Computed values

At the DD-r²SCANH level, I2 Se2 Zr1 (space group C2/m, no. 12) (+2% (001) biaxial strain) shows a theoretical E_gap of 2.39 eV. According to HISS, La1 N1 Rh2 Si2 (space group I4/mmm, no. 139) (+3% (100) biaxial strain) has a theoretical E_gap of 0.00 eV. According to r²SCAN+SOC, Ba2 La4 O7 S1 (space group R3m, no. 160) (+4.5% (0001) biaxial strain) has an average volume per atom of 22.9 Å³/atom. At the LDA level, Ca3 Ge2 O8 Sr1 (space group Pm, no. 6) (in the SrCa₃Sn₂O₈ lattice) shows a theoretical minimum direct energy gap of 2.252 eV. According to r2SCAN, Ca3BN3 (space group P4/mmm) has an E_form of -1.27 eV/atom. According to HSE06, BaHOAt (space group C2/m) has an E_form of -2.04 eV/atom. According to SevenNet-l3i5 (machine-learned potential), Cd1 O5 Sn2 (space group Cmcm, no. 63) has an average volume per atom of 14.7 Å³/atom. At the LDA level, Au1 Ni1 Sn4 (space group P4/mmm, no. 123) shows an E_form of -0.17 eV/atom. At the PBEsol level, Nb1 Pt3 Ru6 Ta2 (space group C2/m, no. 12) (P = 6 GPa) shows a lowest Γ-point phonon frequency excluding acoustic modes (imaginary reported as negative) of 100.5 cm⁻¹. According to r2SCAN, Ti₂CGe MAX phase (space group P6₃/mmc, no. 194) ((10-10)-plane biaxial strain: +1.5%, cell clamped out of plane) has a N(E) within ~0.2 eV of E_F of 0.408 states/eV per atom, a total energy per atom referenced to zero strain of 7.474 meV/atom and a ⟨σ_∥⟩ (tension positive) of 5.718 GPa. At the HSE06 level, Ca3Se2Te (space group P-3m1) shows an electron effective mass of 0.36 m₀. At the PBEsol level, Cu1 In3 P2 Se2 (space group P-4m2, no. 115) shows a lowest Γ-point phonon frequency excluding acoustic modes (imaginary reported as negative) of 46.85 cm⁻¹. According to optB88-vdW, Ag2InSnSb2 (space group Cm) (remark: doubtful: it includes the strain energy of another functional's geometry) has an excess enthalpy over a mechanical mixture of Ima2 AgInSb and Ima2 AgSnSb of -3.170 meV/atom. According to PBEsol, Zr4N (space group Pm-3m) has a N(E) within ~0.2 eV of E_F of 0.828 states/eV per atom, a G_VRH of 77.82 GPa, a Young's modulus E in the Hill approximation of 198.1 GPa, an elastic stiffness coefficient c11 of 228.2 GPa, an elastic stiffness coefficient c12 of 103.6 GPa and an elastic stiffness coefficient c44 of 90.29 GPa. According to RS-DDH, open-framework Si (Si24) (space group Cmcm, no. 63) has a theoretical minimum direct energy gap of 1.015 eV. Experiment gives it a smallest direct gap of 1.39 eV (powder, optical absorption edge). At the HSE06 level, Ta3NbC2 (space group Pm) shows a theoretical E_gap of 0.00 eV. At the vdW-DF3-opt2 level, Si7 Sn3 (space group I-4m2, no. 119) shows an average volume per atom of 24.3 Å³/atom. At the HISS level, Al2 La2 O2 S1 Se3 (space group Pmc2₁, no. 26) shows an average volume per atom of 19.4 Å³/atom. According to SevenNet-l3i5 (machine-learned potential), Ca1 N2 Sr1 Zn1 (space group I4mm, no. 107) has a lowest Γ-point phonon frequency excluding acoustic modes (imaginary reported as negative) of 114.3 cm⁻¹. At the r2SCAN level, Pb2 S1 Te3 Zn2 (space group Pm, no. 6) (remark: without LO-TO splitting) shows a highest phonon wavenumber at q = 0 (without LO–TO splitting) of 263 cm⁻¹. According to RPA@r²SCAN, YTiO (space group P4/nmm) has an E_form of -2.05 eV/atom. At the SG4 level, CaCl2-type PtO₂ ([001] axis strained by -4.5%, remaining dimensions unchanged) shows a total energy per atom referenced to zero strain of 33.19 meV/atom and a uniaxial stress (tension positive) of -21.93 GPa. According to PET-MAD-S 1.6 (machine-learned potential), Sb1 Sc4 Te4 (space group C2/m, no. 12) ([001] axis strained by -3%, remaining dimensions unchanged) has a lowest Γ-point phonon frequency excluding acoustic modes (imaginary reported as negative) of 63.87 cm⁻¹. According to TM, Cu1 S3 Y2 (space group P-3m1, no. 164) has an E_form of -1.58 eV/atom.